Relaxed structures from a DFT study of interstitial Mn in BN (P63/mmc)

They can include metastable forms and reference structures, such as a clean host or a free molecule. Learned potentials proposed many of the starting structures, and made any amorphous part.

A periodic cell (B48MnN48, charge -3), relaxed in HSE06 with forces of up to 0.17 eV/Å left:
97
Lattice="3.7508 -6.4965 6.5286 -7.5016 0 6.5286 -5.001 -8.662 0" pbc="T T T"
B -3.783 -9.382 1.489
B -5.02 -7.248 1.498
N -4.998 -5.767 1.507
N -3.733 -7.928 1.597
B -2.501 -7.215 1.586
N -2.49 -5.764 1.606
B -3.756 -5.057 1.588
B -1.243 -5.035 1.651
N -3.757 -3.618 1.69
N -1.248 -3.601 1.741
B 0.002 -2.856 1.702
B -2.517 -2.889 1.827
B -1.311 -0.76 1.809
N -6.242 -7.943 1.889
N 0.007 -1.434 1.885
N -2.566 -1.484 2.038
N -2.5 -11.541 4.834
B -8.753 -7.94 4.829
B -6.269 -3.615 4.849
N -5.006 -2.889 4.842
B -5.009 -1.428 4.766
B -3.761 -12.276 4.862
N -5.018 -11.544 4.899
B -7.51 -10.106 4.89
B -5.008 -10.107 4.897
B -2.492 -10.107 4.896
N -8.747 -9.381 4.854
N -6.257 -9.388 4.928
N -3.753 -9.387 4.917
B -6.254 -7.948 4.884
B -3.748 -7.947 4.905
N -7.499 -7.223 4.877
N -5.002 -7.228 4.901
N -2.501 -7.218 4.931
B -7.505 -5.781 4.867
B -5.01 -5.787 4.88
B -2.508 -5.776 4.919
N -6.252 -5.069 4.86
N -3.762 -5.06 4.896
N -1.266 -5.049 4.924
N 1.225 -5.026 4.888
B -3.77 -3.61 4.888
B -1.264 -3.609 4.912
N -2.515 -2.89 4.921
N -1.244 -9.377 4.955
B -1.227 -7.926 4.99
B 0.007 -5.764 4.958
N 0.006 -7.203 5.068
B 1.328 -7.893 5.171
Mn 3.161 -6.846 6.613
N -9.984 -10.099 8.018
N -6.23 -12.265 8.122
N -3.736 -12.275 8.123
B -2.483 -11.55 8.094
B -7.481 -11.539 8.103
B -4.976 -11.547 8.125
N -7.481 -10.095 8.102
N -4.987 -10.098 8.131
N -2.496 -10.101 8.134
B -8.747 -9.378 8.073
B -6.234 -9.37 8.134
B -3.737 -9.373 8.15
N -8.734 -7.93 8.11
N -6.234 -7.926 8.144
N -3.744 -7.93 8.146
B -7.489 -7.205 8.142
N -7.486 -5.76 8.149
N -4.986 -5.756 8.128
N -2.483 -5.766 8.143
B -6.237 -5.028 8.143
B -3.731 -5.039 8.142
N -6.239 -3.588 8.121
N -3.73 -3.597 8.091
B -4.984 -2.865 8.074
B -3.723 -13.733 8.223
B -1.246 -9.383 8.188
N -1.257 -7.941 8.213
B -4.986 -7.199 8.161
B -2.494 -7.211 8.183
B -1.225 -5.054 8.167
B -0.005 -7.236 8.347
N 0.01 -5.781 8.252
N -8.72 -13.674 11.136
B -7.494 -14.425 11.185
N -2.46 -7.201 11.151
N -6.234 -13.703 11.28
B -8.735 -12.268 11.267
B -6.247 -12.266 11.343
N -7.486 -11.528 11.338
N -4.977 -7.199 11.286
N -4.996 -11.555 11.397
N -3.742 -9.413 11.4
B -7.472 -10.086 11.472
B -4.989 -10.101 11.456
N -6.233 -9.379 11.574
B -3.718 -7.919 11.568
B -4.965 -5.75 11.568

A periodic cell (B48MnN48, charge -3), relaxed in HSE06 with forces of up to 0.14 eV/Å left:
97
Lattice="3.7508 -6.4965 6.5286 -7.5016 0 6.5286 -5.001 -8.662 0" pbc="T T T"
B -3.799 -9.363 1.415
N -3.737 -7.906 1.727
B -2.502 -7.21 1.674
N -4.991 -5.752 1.703
N -2.488 -5.762 1.693
B -3.739 -5.044 1.694
B -1.24 -5.038 1.694
N -3.752 -3.606 1.719
B 0 -2.865 1.712
B -4.982 -7.201 1.787
N -1.25 -3.609 1.779
B -1.295 -0.746 1.849
N -6.232 -7.926 1.888
B -2.507 -2.884 1.853
N -0.005 -1.447 1.853
N -2.554 -1.472 2.054
B -5.003 -1.425 4.737
B -8.749 -7.936 4.849
B -6.265 -3.615 4.783
N -5.005 -2.883 4.812
B -3.758 -12.271 4.866
N -5.013 -11.538 4.923
N -2.498 -11.538 4.855
B -7.506 -10.098 4.908
B -5 -10.1 4.92
B -2.489 -10.1 4.908
N -8.746 -9.375 4.866
N -3.748 -9.378 4.935
N -1.244 -9.372 4.942
B -6.25 -7.942 4.921
B -3.746 -7.938 4.928
N -7.495 -7.219 4.901
N -5 -7.218 4.932
N -2.502 -7.209 4.939
B -7.502 -5.779 4.864
B -5.006 -5.776 4.903
B -2.507 -5.767 4.931
B -0.001 -5.765 4.92
N -6.249 -5.065 4.858
N -3.76 -5.046 4.915
N -1.267 -5.039 4.924
N 1.224 -5.024 4.852
B -3.767 -3.598 4.895
B -1.26 -3.6 4.927
N -2.512 -2.88 4.939
N -6.251 -9.381 4.951
B -1.227 -7.918 4.965
N 0.001 -7.198 5.006
B 1.328 -7.907 5.13
Mn 3.086 -7.022 6.508
N -9.992 -10.102 8.02
N -6.23 -12.27 8.127
B -7.485 -11.546 8.103
B -4.983 -11.543 8.145
N -7.488 -10.103 8.104
N -4.989 -10.099 8.126
N -2.492 -10.098 8.149
B -8.757 -9.385 8.083
B -6.242 -9.375 8.125
B -3.739 -9.374 8.141
N -8.741 -7.934 8.124
N -6.239 -7.933 8.12
N -3.74 -7.933 8.114
B -7.495 -7.212 8.138
B -4.989 -7.209 8.142
N -4.985 -5.766 8.105
N -2.481 -5.769 8.12
B -6.238 -5.037 8.135
B -3.734 -5.045 8.12
N -6.241 -3.601 8.117
N -3.733 -3.602 8.091
B -4.991 -2.867 8.075
N -3.737 -12.266 8.188
B -2.486 -11.539 8.188
B -1.243 -9.377 8.194
N -1.247 -7.938 8.19
B -2.49 -7.215 8.155
N -7.488 -5.768 8.158
B -1.225 -5.056 8.161
B -3.723 -13.714 8.268
B 0.004 -7.232 8.343
N 0.02 -5.776 8.254
N -4.99 -7.207 11.124
N -2.454 -7.202 11.075
B -7.486 -14.429 11.176
N -8.717 -13.68 11.18
N -3.744 -9.425 11.23
N -6.233 -13.704 11.295
B -8.736 -12.267 11.295
B -6.247 -12.266 11.339
N -7.488 -11.534 11.339
B -4.997 -10.107 11.34
N -4.994 -11.56 11.362
B -7.474 -10.087 11.422
B -3.731 -7.941 11.365
N -6.236 -9.391 11.452
B -4.981 -5.773 11.454

A periodic cell (B48MnN48, charge -2, net moment 1 μB), relaxed in HSE06 with forces of up to 0.15 eV/Å left:
97
Lattice="3.7508 -6.4965 6.5286 -7.5016 0 6.5286 -5.001 -8.662 0" pbc="T T T"
B -3.784 -9.387 1.521
B -2.502 -7.214 1.628
N -4.996 -5.757 1.643
N -2.492 -5.765 1.631
B -3.748 -5.048 1.632
N -3.744 -7.921 1.691
B -4.999 -7.21 1.72
B -1.243 -5.042 1.662
N -3.749 -3.606 1.655
N -1.248 -3.608 1.753
B -2.504 -2.886 1.768
B 0.004 -2.869 1.772
N -2.531 -1.46 1.901
N -6.245 -7.924 1.99
N 0.006 -1.452 1.994
B -1.268 -0.73 1.993
N -8.743 -9.374 4.84
B -8.748 -7.932 4.832
B -6.258 -3.611 4.839
N -5.001 -2.882 4.843
B -5.005 -1.423 4.759
B -3.758 -12.275 4.886
N -5.009 -11.541 4.926
N -2.499 -11.545 4.86
B -7.505 -10.098 4.908
B -5.003 -10.101 4.923
B -2.497 -10.109 4.882
N -3.749 -9.382 4.927
N -1.248 -9.377 4.869
B -6.25 -7.937 4.921
B -3.749 -7.942 4.915
B -1.245 -7.932 4.885
N -7.497 -7.215 4.899
N -4.998 -7.218 4.93
N -2.502 -7.213 4.906
N -0.001 -7.211 4.873
B -7.5 -5.774 4.873
B -5.002 -5.776 4.899
B -2.503 -5.768 4.904
B 0.008 -5.757 4.886
N -6.247 -5.061 4.872
N -3.754 -5.049 4.9
N -1.258 -5.045 4.903
N 1.234 -5.033 4.89
B -3.762 -3.599 4.891
B -1.255 -3.602 4.918
N -2.506 -2.881 4.917
N -6.252 -9.379 4.952
Mn 3.191 -6.907 6.699
N -6.236 -12.268 8.13
B -7.489 -11.546 8.112
B -4.983 -11.548 8.143
N -9.987 -10.106 8.086
N -7.487 -10.103 8.107
N -4.99 -10.103 8.124
N -2.494 -10.096 8.137
B -8.753 -9.388 8.102
B -6.24 -9.379 8.12
B -3.741 -9.374 8.138
N -8.744 -7.936 8.118
N -6.242 -7.934 8.124
N -3.744 -7.933 8.121
B -7.497 -7.213 8.13
B -4.992 -7.207 8.134
B -2.494 -7.212 8.148
N -4.992 -5.765 8.119
N -2.488 -5.769 8.124
B -3.739 -5.045 8.13
N -3.737 -3.604 8.108
B -4.989 -2.871 8.121
N -3.737 -12.27 8.187
B -2.486 -11.54 8.164
B -1.243 -9.378 8.16
N -1.248 -7.936 8.162
N -7.492 -5.769 8.151
B -1.234 -5.052 8.163
B -6.242 -5.037 8.151
N -6.245 -3.598 8.166
B -3.732 -13.716 8.297
B 0 -7.223 8.279
N 0.011 -5.773 8.251
N -2.467 -7.204 11.149
B -7.488 -14.429 11.182
N -8.722 -13.689 11.195
N -6.235 -13.702 11.272
B -8.739 -12.276 11.291
B -6.243 -12.266 11.322
N -7.49 -11.537 11.317
N -3.741 -9.41 11.345
N -5.001 -7.218 11.305
N -4.994 -11.55 11.366
B -7.491 -10.099 11.366
B -4.982 -10.102 11.356
N -6.246 -9.381 11.367
B -6.237 -7.929 11.36
B -3.718 -7.935 11.543
B -4.972 -5.76 11.58

A periodic cell (B48MnN48, charge +1), relaxed in HSE06:
97
Lattice="3.7508 -6.4965 6.5286 -7.5016 0 6.5286 -5.001 -8.662 0" pbc="T T T"
N -6.243 -7.944 1.606
N -3.758 -7.945 1.607
B -2.484 -7.21 1.599
N -2.5 -5.775 1.61
B -1.247 -5.054 1.61
B -3.749 -5.045 1.638
N -3.752 -3.607 1.643
N -1.249 -3.608 1.611
B -2.505 -2.89 1.64
B 0.001 -2.904 1.599
N 0 -1.434 1.608
B -3.724 -9.399 1.659
B -5 -7.188 1.657
N -5.001 -5.759 1.658
N -2.514 -1.449 1.661
B -1.275 -0.735 1.659
B -3.759 -12.263 4.887
N -5.005 -11.545 4.886
N -2.501 -11.548 4.913
B -7.5 -10.106 4.902
B -5.003 -10.103 4.896
B -2.503 -10.101 4.909
N -8.754 -9.383 4.911
N -6.252 -9.382 4.891
N -3.751 -9.382 4.894
N -1.251 -9.383 4.915
B -8.744 -7.938 4.884
B -6.249 -7.94 4.89
B -3.751 -7.939 4.896
B -1.255 -7.94 4.907
N -7.498 -7.218 4.879
N -5 -7.218 4.885
N -2.501 -7.218 4.892
N -0.001 -7.217 4.911
B -7.499 -5.775 4.879
B -5 -5.776 4.889
B -2.504 -5.774 4.892
B -0.011 -5.771 4.886
N -6.25 -5.054 4.884
N -3.752 -5.052 4.893
N -1.255 -5.05 4.887
N 1.234 -5.043 4.864
B -6.25 -3.616 4.886
B -3.749 -3.611 4.902
B -1.254 -3.607 4.89
N -5.002 -2.886 4.911
N -2.502 -2.885 4.9
B -4.987 -1.452 4.925
B -3.765 -13.704 8.13
N -3.75 -12.271 8.143
N -8.752 -7.94 8.143
B -7.499 -7.217 8.147
N -7.501 -5.774 8.14
N 0.001 -5.774 8.143
B -6.25 -5.055 8.146
N -6.252 -3.608 8.141
N -6.25 -12.271 8.154
B -7.499 -11.549 8.163
B -5.003 -11.546 8.152
B -2.503 -11.539 8.168
N -9.988 -10.114 8.188
N -7.497 -10.106 8.166
N -5.001 -10.105 8.161
N -2.503 -10.101 8.17
B -8.742 -9.386 8.167
B -6.248 -9.383 8.162
B -3.753 -9.381 8.165
B -1.253 -9.382 8.175
N -6.252 -7.939 8.162
N -3.753 -7.938 8.169
N -1.255 -7.939 8.175
B -5.002 -7.217 8.159
B -2.504 -7.216 8.164
B -0.009 -7.219 8.17
N -5.002 -5.774 8.16
N -2.5 -5.774 8.163
B -3.75 -5.054 8.157
B -1.252 -5.05 8.152
N -3.748 -3.612 8.167
B -4.993 -2.894 8.166
B -7.477 -14.421 11.395
N -8.753 -13.723 11.446
N -6.239 -13.706 11.393
B -6.248 -12.265 11.415
N -7.504 -11.549 11.443
N -5 -11.549 11.411
B -7.506 -10.103 11.444
B -5.004 -10.111 11.415
N -6.252 -9.381 11.444
N -3.752 -9.398 11.396
B -3.753 -7.968 11.396
N -4.995 -7.212 11.446
N -2.51 -7.213 11.447
B -5.029 -5.758 11.394
B -8.754 -12.253 11.455
B -6.269 -7.947 11.454
Mn -3.751 -6.496 13.055

A periodic cell (B48MnN48, charge +2, net moment 5 μB), relaxed in DD-RSH-CAM:
97
Lattice="3.7508 -6.4965 6.5286 -7.5016 0 6.5286 -5.001 -8.662 0" pbc="T T T"
B -2.478 -7.207 1.731
N -2.499 -5.776 1.699
B -1.246 -5.055 1.666
B -3.743 -5.045 1.73
N -3.749 -3.609 1.687
N -1.249 -3.609 1.694
B -2.502 -2.897 1.725
B 0.001 -2.911 1.721
N -6.246 -7.943 1.792
N -3.755 -7.943 1.8
N -5.001 -5.766 1.79
N -2.508 -1.447 1.784
N 0.001 -1.437 1.794
B -3.714 -9.404 1.903
B -5 -7.178 1.908
B -1.284 -0.741 1.905
N 1.24 -5.047 4.749
B -3.756 -12.26 4.835
B -8.742 -7.942 4.827
N -0.001 -7.218 4.848
B -0.015 -5.776 4.828
B -6.245 -3.617 4.821
B -4.981 -1.456 4.812
N -5.001 -11.548 4.898
N -2.5 -11.548 4.858
B -7.499 -10.109 4.907
B -5.001 -10.105 4.927
B -2.501 -10.1 4.904
N -8.753 -9.384 4.86
N -6.252 -9.383 4.915
N -3.751 -9.383 4.917
N -1.25 -9.383 4.902
B -6.252 -7.939 4.923
B -3.751 -7.938 4.937
B -1.257 -7.941 4.899
N -7.503 -7.217 4.883
N -5.002 -7.217 4.922
N -2.501 -7.218 4.924
B -7.502 -5.773 4.868
B -5.001 -5.772 4.919
B -2.503 -5.774 4.923
N -6.253 -5.051 4.884
N -3.751 -5.052 4.926
N -1.251 -5.052 4.896
B -3.747 -3.612 4.906
B -1.252 -3.609 4.909
N -5.001 -2.886 4.855
N -2.501 -2.887 4.918
Mn 3.75 -6.495 6.527
N -6.252 -12.27 8.135
B -7.501 -11.547 8.145
B -5.006 -11.544 8.148
N -5.001 -10.105 8.128
B -6.25 -9.382 8.131
B -3.752 -9.385 8.135
N -6.252 -7.939 8.129
N -3.751 -7.94 8.132
B -5.002 -7.219 8.117
B -2.501 -7.218 8.131
N -5.002 -5.774 8.137
N -2.501 -5.774 8.139
B -3.752 -5.051 8.127
B -1.254 -5.047 8.146
B -3.772 -13.7 8.242
N -3.752 -12.271 8.198
B -2.508 -11.54 8.232
N -7.501 -10.104 8.158
N -2.5 -10.106 8.17
B -8.738 -9.381 8.226
B -1.251 -9.383 8.186
N -8.751 -7.938 8.206
N -1.25 -7.939 8.17
B -7.496 -7.216 8.155
B -0.011 -7.215 8.227
N -7.502 -5.774 8.152
N 0 -5.772 8.194
B -6.252 -5.056 8.15
N -6.252 -3.608 8.195
N -3.752 -3.609 8.156
B -4.996 -2.897 8.218
N -9.993 -10.11 8.305
B -7.468 -14.416 11.149
B -3.753 -7.979 11.146
B -5.039 -5.753 11.151
N -8.753 -13.719 11.259
N -6.245 -13.71 11.269
B -6.25 -12.26 11.329
B -8.754 -12.246 11.333
B -5.01 -10.111 11.324
N -3.752 -9.391 11.264
B -6.275 -7.95 11.323
N -4.997 -7.213 11.254
N -2.507 -7.214 11.261
N -7.504 -11.548 11.36
N -5.003 -11.547 11.366
B -7.507 -10.101 11.388
N -6.253 -9.381 11.355

A periodic cell (B48MnN48, net moment 3 μB), relaxed in DD-RSH-CAM with forces of up to 0.15 eV/Å left:
97
Lattice="3.7508 -6.4965 6.5286 -7.5016 0 6.5286 -5.001 -8.662 0" pbc="T T T"
B -1.251 -5.053 1.642
B -3.729 -9.397 1.741
B -5.002 -7.193 1.747
B -2.494 -7.215 1.691
N -5.002 -5.753 1.71
N -2.501 -5.775 1.661
B -3.753 -5.046 1.674
N -3.755 -3.607 1.653
N -1.252 -3.61 1.662
B -2.507 -2.889 1.674
B 0 -2.897 1.692
N -2.519 -1.453 1.71
B -1.271 -0.734 1.745
N -6.256 -7.938 1.78
N -3.748 -7.939 1.779
N 0 -1.45 1.781
N 1.229 -5.039 4.822
B -4.995 -1.447 4.834
B -3.759 -12.265 4.867
N -5.008 -11.546 4.901
N -2.503 -11.546 4.875
B -7.503 -10.105 4.902
B -5.005 -10.104 4.917
B -2.502 -10.102 4.904
N -8.752 -9.383 4.874
N -6.253 -9.383 4.919
N -3.753 -9.383 4.922
N -1.25 -9.382 4.904
B -8.746 -7.937 4.862
B -6.25 -7.94 4.915
B -3.751 -7.941 4.923
B -1.252 -7.938 4.904
N -7.498 -7.219 4.895
N -5 -7.22 4.922
N -2.502 -7.218 4.917
N -0.002 -7.216 4.875
B -7.5 -5.777 4.887
B -5.003 -5.777 4.909
B -2.504 -5.774 4.911
B -0.009 -5.769 4.865
N -6.25 -5.057 4.894
N -3.753 -5.054 4.91
N -1.257 -5.05 4.898
B -6.252 -3.617 4.858
B -3.754 -3.611 4.897
B -1.257 -3.606 4.903
N -5.002 -2.887 4.868
N -2.506 -2.886 4.907
Mn 3.75 -6.495 6.527
N -6.247 -12.271 8.147
N -4.999 -10.102 8.144
B -6.249 -9.383 8.143
B -3.75 -9.379 8.144
N -6.251 -7.939 8.136
N -3.753 -7.936 8.131
B -5.002 -7.216 8.13
B -2.502 -7.217 8.139
N -7.503 -5.775 8.149
N -5 -5.773 8.132
N -2.5 -5.774 8.134
B -6.251 -5.054 8.15
B -3.748 -5.052 8.137
B -3.758 -13.709 8.22
N -3.751 -12.269 8.186
B -7.496 -11.55 8.151
B -4.999 -11.545 8.156
B -2.501 -11.54 8.195
N -9.982 -10.117 8.232
N -7.496 -10.107 8.156
N -2.502 -10.099 8.16
B -8.744 -9.387 8.188
B -1.253 -9.38 8.167
N -8.751 -7.94 8.179
N -1.255 -7.938 8.159
B -7.501 -7.218 8.15
B -0.006 -7.22 8.192
N -0.001 -5.773 8.18
B -1.25 -5.051 8.152
N -6.25 -3.611 8.178
N -3.745 -3.611 8.152
B -4.994 -2.892 8.187
B -7.482 -14.423 11.308
N -8.753 -13.706 11.272
N -6.234 -13.704 11.344
N -3.751 -9.403 11.344
B -3.751 -7.963 11.307
N -5.005 -7.217 11.275
N -2.497 -7.219 11.273
B -5.023 -5.759 11.312
B -8.753 -12.259 11.362
B -6.246 -12.268 11.379
N -7.501 -11.546 11.392
N -4.998 -11.549 11.401
B -7.502 -10.103 11.412
B -5 -10.111 11.38
N -6.252 -9.381 11.393
B -6.259 -7.942 11.363

A periodic cell (B48MnN48, charge -1, net moment 2 μB), relaxed in DD-RSH-CAM with forces of up to 0.14 eV/Å left:
97
Lattice="3.7508 -6.4965 6.5286 -7.5016 0 6.5286 -5.001 -8.662 0" pbc="T T T"
B -3.744 -9.405 1.65
N -3.744 -7.962 1.65
B -2.489 -7.243 1.643
N -2.492 -5.798 1.645
B -4.991 -7.242 1.69
N -4.99 -5.799 1.672
B -3.739 -5.078 1.685
B -1.241 -5.076 1.654
N -1.245 -3.629 1.682
B 0.006 -2.91 1.667
N 0.005 -1.466 1.687
N -6.241 -7.963 1.77
N -3.74 -3.635 1.761
B -2.49 -2.914 1.78
B -1.237 -0.745 1.785
N -2.496 -1.464 1.937
N 0.016 -7.223 4.595
N -1.233 -9.415 4.748
B -3.722 -12.288 4.819
N -2.476 -11.558 4.822
B -2.47 -10.115 4.809
B -3.731 -7.936 4.84
N -2.51 -7.211 4.771
B -2.495 -5.773 4.8
N -1.259 -5.042 4.782
N 1.292 -5.045 4.759
N -4.983 -11.558 4.871
B -4.975 -10.118 4.898
N -6.233 -9.391 4.944
N -3.733 -9.389 4.859
B -6.233 -7.947 4.936
B -1.227 -7.943 4.873
N -4.994 -7.221 4.895
B -7.489 -5.78 4.923
B -4.991 -5.777 4.9
B 0.019 -5.788 4.9
N -6.241 -5.056 4.919
N -3.75 -5.049 4.873
B -6.247 -3.61 4.921
B -3.743 -3.611 4.918
B -1.241 -3.623 4.856
N -4.992 -2.888 4.947
N -2.492 -2.888 4.925
B -7.482 -10.114 4.964
N -8.732 -9.388 4.994
B -8.733 -7.944 4.969
N -7.484 -7.225 4.951
B -4.986 -1.446 4.963
Mn 0.035 -7.23 6.611
N -7.492 -10.129 8.148
N -8.743 -7.965 8.148
N -6.24 -7.964 8.146
N -7.494 -5.796 8.149
N -6.241 -12.297 8.211
N -3.741 -12.295 8.221
B -7.493 -11.571 8.172
B -4.991 -11.571 8.197
B -2.488 -11.574 8.203
N -9.998 -10.129 8.15
N -4.988 -10.13 8.162
N -2.488 -10.129 8.215
B -8.745 -9.406 8.157
B -6.241 -9.406 8.16
B -3.739 -9.407 8.192
N -3.737 -7.964 8.201
B -7.492 -7.241 8.161
B -4.992 -7.241 8.175
N -4.993 -5.797 8.162
B -6.245 -5.075 8.164
B -3.746 -5.076 8.2
N -6.245 -3.629 8.156
N -3.741 -3.633 8.167
B -4.993 -2.91 8.157
B -3.737 -13.733 8.313
B -1.24 -9.412 8.305
B -2.497 -7.239 8.3
N -2.492 -5.795 8.284
B -1.242 -5.073 8.306
N -1.24 -7.962 8.455
N 0.011 -5.801 8.464
B 0.005 -7.242 8.697
B -7.482 -10.121 11.293
N -6.23 -9.418 11.284
N -4.957 -7.211 11.298
B -4.972 -5.775 11.307
B -7.479 -14.441 11.429
N -8.718 -13.718 11.371
B -8.728 -12.279 11.363
B -6.233 -12.28 11.414
N -7.478 -11.566 11.357
N -4.982 -11.562 11.414
B -4.996 -10.113 11.366
N -3.737 -9.386 11.412
B -6.239 -7.943 11.429
B -3.738 -7.932 11.382
N -2.475 -7.221 11.448
N -6.227 -13.722 11.463

A periodic cell (B48MnN48, charge -2, net moment 1 μB), relaxed in DD-RSH-CAM with forces of up to 0.14 eV/Å left:
97
Lattice="3.7508 -6.4965 6.5286 -7.5016 0 6.5286 -5.001 -8.662 0" pbc="T T T"
B -3.768 -9.372 1.587
B -2.506 -7.209 1.736
N -2.495 -5.762 1.71
N -4.997 -5.745 1.749
B -3.746 -5.04 1.702
B -1.246 -5.043 1.703
N -3.751 -3.602 1.671
N -1.249 -3.612 1.777
B -2.504 -2.885 1.775
B 0.007 -2.876 1.806
N -3.743 -7.903 1.85
B -4.987 -7.185 1.896
N -2.529 -1.458 1.876
N -6.24 -7.911 1.986
N 0.001 -1.464 2.002
B -1.268 -0.724 2.015
B -5.001 -1.422 4.735
N -8.743 -9.372 4.845
B -8.745 -7.931 4.84
N -0.004 -7.206 4.821
B 0.002 -5.752 4.839
N 1.226 -5.026 4.821
B -6.256 -3.616 4.768
N -5.003 -2.879 4.807
B -3.759 -12.267 4.866
N -5.009 -11.537 4.927
N -2.496 -11.544 4.863
B -7.502 -10.094 4.915
B -5 -10.098 4.934
B -2.497 -10.105 4.887
N -3.746 -9.378 4.941
N -1.246 -9.376 4.864
B -6.249 -7.935 4.938
B -3.745 -7.937 4.931
B -1.245 -7.929 4.873
N -7.495 -7.212 4.908
N -2.498 -7.209 4.918
B -7.497 -5.773 4.857
B -5 -5.776 4.905
B -2.504 -5.765 4.908
N -6.244 -5.061 4.853
N -3.754 -5.044 4.907
N -1.26 -5.042 4.894
B -3.761 -3.595 4.883
B -1.255 -3.598 4.917
N -2.506 -2.876 4.921
N -6.25 -9.376 4.97
N -4.996 -7.217 4.951
Mn 3.24 -6.999 6.637
N -6.237 -12.272 8.135
B -7.49 -11.548 8.13
B -4.989 -11.546 8.148
N -7.49 -10.105 8.132
N -4.993 -10.102 8.118
N -2.497 -10.095 8.137
B -6.244 -9.381 8.12
B -3.744 -9.375 8.126
N -6.247 -7.937 8.119
N -3.747 -7.934 8.101
N -1.249 -7.938 8.14
B -4.996 -7.212 8.124
B -2.496 -7.216 8.127
N -4.991 -5.77 8.118
N -2.488 -5.772 8.114
B -3.74 -5.05 8.13
N -3.736 -3.608 8.132
N -3.74 -12.263 8.21
B -2.49 -11.535 8.206
N -9.982 -10.109 8.171
B -8.754 -9.387 8.161
B -1.247 -9.379 8.158
N -8.747 -7.935 8.176
B -7.502 -7.213 8.152
N -7.494 -5.769 8.175
N 0.015 -5.774 8.237
B -1.233 -5.055 8.158
B -6.242 -5.042 8.165
N -6.24 -3.606 8.196
B -4.989 -2.875 8.168
B -3.731 -13.706 8.309
B 0 -7.226 8.26
N -2.465 -7.199 11.097
B -7.482 -14.425 11.173
N -8.721 -13.692 11.212
N -3.742 -9.425 11.187
B -6.247 -7.93 11.247
N -5.015 -7.224 11.164
N -6.232 -13.7 11.284
B -8.738 -12.273 11.305
B -6.244 -12.265 11.32
N -4.995 -11.551 11.336
N -7.491 -11.536 11.323
B -7.491 -10.097 11.341
B -4.985 -10.11 11.262
N -6.245 -9.382 11.287
B -3.728 -7.958 11.348
B -4.996 -5.764 11.478

A periodic cell (B48MnN48, charge -3), relaxed in DD-RSH-CAM with forces of up to 0.22 eV/Å left:
97
Lattice="3.7508 -6.4965 6.5286 -7.5016 0 6.5286 -5.001 -8.662 0" pbc="T T T"
Mn -0.387 -0.207 0.272
B -5.065 -7.229 1.444
N -5.004 -5.748 1.535
N -3.768 -7.967 1.593
B -2.52 -7.235 1.552
N -2.503 -5.782 1.571
B -3.764 -5.055 1.58
B -1.252 -5.049 1.641
B -3.755 -9.414 1.667
N -3.753 -3.612 1.652
N -1.249 -3.613 1.747
B -2.511 -2.887 1.769
B 0.013 -2.882 1.801
B -1.275 -0.73 1.829
N -2.542 -1.472 1.899
N -6.271 -7.915 2.003
N 0.022 -1.471 2.024
B -5.014 -1.42 4.698
N -2.5 -11.555 4.84
N -8.744 -9.379 4.791
B -8.752 -7.936 4.781
N -5.007 -2.883 4.845
B -3.759 -12.288 4.908
N -5.017 -11.551 4.924
B -7.51 -10.105 4.868
B -5.01 -10.113 4.903
B -2.5 -10.122 4.885
N -6.258 -9.389 4.925
N -3.755 -9.392 4.928
N -1.255 -9.385 4.884
B -3.76 -7.951 4.917
B -6.257 -7.947 4.878
B -1.248 -7.938 4.92
N -7.502 -7.219 4.877
N -5.006 -7.225 4.921
N -2.513 -7.224 4.914
N -0.014 -7.217 4.943
B -7.505 -5.776 4.871
B -5.011 -5.783 4.895
B -2.508 -5.779 4.912
B 0.016 -5.764 4.946
N -6.253 -5.062 4.884
N -3.761 -5.058 4.9
N -1.263 -5.053 4.918
B -6.272 -3.603 4.887
B -3.773 -3.606 4.883
B -1.263 -3.612 4.917
N -2.514 -2.89 4.899
N 1.239 -5.037 4.972
B 2.59 -5.739 5.179
N -6.235 -12.262 8.133
B -7.482 -11.54 8.119
B -4.982 -11.538 8.146
B -2.486 -11.537 8.127
N -7.483 -10.095 8.116
N -4.987 -10.09 8.136
N -2.496 -10.089 8.141
B -8.745 -9.386 8.124
B -6.236 -9.371 8.13
N -8.749 -7.939 8.107
N -6.243 -7.928 8.136
N -3.745 -7.925 8.131
B -7.498 -7.21 8.131
B -4.989 -7.202 8.148
N -4.99 -5.764 8.128
N -2.485 -5.765 8.116
N -3.727 -3.603 8.111
N -3.743 -12.257 8.177
N -9.974 -10.116 8.17
B -3.737 -9.364 8.152
B -1.244 -9.375 8.159
N -1.25 -7.936 8.159
B -2.491 -7.209 8.167
N -7.495 -5.769 8.152
N 0.004 -5.773 8.247
B -6.238 -5.043 8.171
B -3.733 -5.045 8.155
B -1.231 -5.05 8.161
N -6.233 -3.608 8.209
B -4.979 -2.885 8.164
B -3.736 -13.711 8.304
B 0.001 -7.226 8.28
N -8.726 -13.684 11.026
N -2.459 -7.199 11.046
B -7.495 -14.425 11.067
N -6.231 -13.701 11.198
B -8.737 -12.288 11.208
B -6.246 -12.265 11.284
N -7.491 -11.536 11.273
N -4.996 -11.549 11.376
B -7.489 -10.1 11.385
B -4.978 -10.089 11.433
N -6.249 -9.386 11.444
N -5.013 -7.22 11.447
N -3.741 -9.393 11.482
B -6.226 -7.92 11.461
B -3.676 -7.872 11.72
